{"formula": "zinc-blende gallium nitride", "xc": "PET-OMat-S (machine-learned potential)", "polycrystalline shear modulus in the Voigt-Reuss-Hill approximation [GPa]": 106.0, "Young's modulus (Voigt–Reuss–Hill average) [GPa]": 261.9, "energy relative to wurtzite [meV per atom]": 3.62, "Poisson's ratio (Hill)": 0.236, "estimated Vickers hardness (empirical correlation) [GPa]": 16.00, "longitudinal sound speed in the polycrystalline material [km/s]": 7.204, "experiment": "Knoop hardness 1830 kgf/mm², or 17.95 GPa (zincblende); GaN (F-43m): Young's modulus 293 GPa (film, Berkovich nanoindentation); GaN (P63mc): shear modulus 123 GPa (isotropic average of measured elastic constants); GaN (wurtzite, P63mc): Poisson's ratio 0.23, longitudinal speed of sound 8 km/s"}
{"formula": "trigonal InGaAlN3", "sg": "P3m1", "xc": "HSE06@PBE", "theoretical band gap [eV]": 1.61}
{"formula": "rhombohedral Ba2OS", "sg": "R-3m", "case": "-1% (0001) biaxial strain", "xc": "PBEsol", "lattice strain perpendicular to the (0001) planes [%]": 0.877}
{"formula": "tetragonal Cu2InGaS4", "sg": "I-4", "case": "lattice parameters set to Cu2InGaSe4 values", "xc": "rSCAN", "remark": "doubtful: the gap is so narrow that the bands may be crossed or inverted", "theoretical smallest direct gap [eV]": 0.045}